Simulation summary

Within DFT-PBEsol, ordered Zr<sub>0.5</sub>Ti<sub>0.5</sub>N (space group P4/mmm) is found to have a Debye temperature from elastic wave velocities of 772.9 K.
Within PET-OMAD-S (machine-learned potential), Al<sub>7</sub>PAs<sub>5</sub>Sb (space group R3m) is found to have a Debye temperature from elastic wave velocities of 357.0 K.
When PbTe (Fm-3m) is measured, the Debye temperature is 130 K (calorimetric, average over 20-260 K). Within DFT-PBEsol, PbTe (space group Fm-3m) is found to have a Debye temperature from elastic wave velocities of 185.5 K.
Rb<sub>2</sub>MgC<sub>2</sub>O<sub>6</sub> (space group R-3m) was studied in DFT-PBEsol, where its Debye temperature from elastic wave velocities equals 367.6 K.
Within DFT-r2SCAN, Ba<sub>2</sub>SnZrO<sub>6</sub> (space group P4/mmm) is found to have a Debye temperature from elastic wave velocities of 527.4 K.
BiVSe4 (space group P21/m) (started as P21) was studied in PET-OMat-S (machine-learned potential), where its Debye temperature from elastic wave velocities equals 87.18 K.
Within DFT-PBEsol, SrCdF4 (space group P4/nmm) is found to have a Debye temperature from elastic wave velocities of 318.3 K.
In experiments on Ni (Fm-3m), the Debye temperature is 375 K (fcc). Ni (space group Fm-3m) was studied in DFT-PBEsol, where its Debye temperature from elastic wave velocities equals 516.1 K.
Within MACE-MPA-0 (machine-learned potential), In3GaP4 (space group Pmm2) is found to have a Debye temperature from elastic wave velocities of 301.4 K.
ordered In<sub>0.75</sub>Ga<sub>0.25</sub>N (space group Amm2) was studied in DFT-PBEsol (remark: doubtful), where its Debye temperature from elastic wave velocities equals 405.3 K.
InGaAlP<sub>3</sub> (space group Imm2) was studied in PET-OMat-S (machine-learned potential), where its Debye temperature from elastic wave velocities equals 386.8 K.
ordered InP<sub>0.25</sub>As<sub>0.75</sub> (space group Amm2) was studied in DFT-PBEsol (remark: doubtful), where its Debye temperature from elastic wave velocities equals 229.9 K.
Within DFT-PBEsol, ordered Mg<sub>0.5</sub>Zn<sub>0.5</sub>O (space group Pmc2<sub>1</sub>) (cell parameters taken from CdZnO<sub>2</sub>) is found to have a Debye temperature from elastic wave velocities of 495.6 K.
Within PET-OMAD-S (machine-learned potential), ordered Si<sub>0.5</sub>Ge<sub>0.5</sub> (space group Pmma) is found to have a Debye temperature from elastic wave velocities of 404.0 K.
Within DFT (LDA), D022 TaAl<sub>3</sub> is found to have a Debye temperature from elastic wave velocities of 534.2 K.
ScInO3 (space group R3c) was studied in DFT-PBEsol, where its Debye temperature from elastic wave velocities equals 511.8 K.
ordered Hf<sub>0.5</sub>Zr<sub>0.5</sub>Si (space group P4/mmm) was studied in DFT-PBE, where its Debye temperature from elastic wave velocities equals 319.1 K.
In experiments on SiC (3-layer polytype, F-43m), the Debye temperature is 1110 K (calorimetric, T→0 limit from published cryogenic heat capacities). Within PET-MAD-S 1.6 (machine-learned potential), 2H-SiC (starting prototype: wurtzite) is found to have a Debye temperature from elastic wave velocities of 1099 K.
As measured, HfO2 (P21/c) has a Debye temperature of 484 K (polycrystal, from elastic constants, from sonic-resonance elastic moduli). Within DFT-r2SCAN, polar orthorhombic HfO<sub>2</sub> (space group Pca2<sub>1</sub>) is found to have a Debye temperature from elastic wave velocities of 500.2 K.
Within DFT-PBEsol, Cu<sub>2</sub>HgHfS<sub>4</sub> (space group I-42m) is found to have a Debye temperature from elastic wave velocities of 192.6 K.
Within DFT-r2SCAN, ZrSn<sub>3</sub>S<sub>8</sub> (space group R-3m) is found to have a Debye temperature from elastic wave velocities of 295.5 K.
Within PET-OMAD-S (machine-learned potential), ordered Sn<sub>0.4</sub>Ge<sub>0.3</sub>Si<sub>0.3</sub> (space group Imm2) is found to have a Debye temperature from elastic wave velocities of 264.8 K.
Cd4SeTe3 (space group P-4m2) (on the lattice of Hg4SeTe3) was studied in DFT-PBEsol, where its Debye temperature from elastic wave velocities equals 166.4 K.
InAl<sub>2</sub>P<sub>3</sub> (space group P3m1) was studied in DFT-PBEsol, where its Debye temperature from elastic wave velocities equals 414.6 K.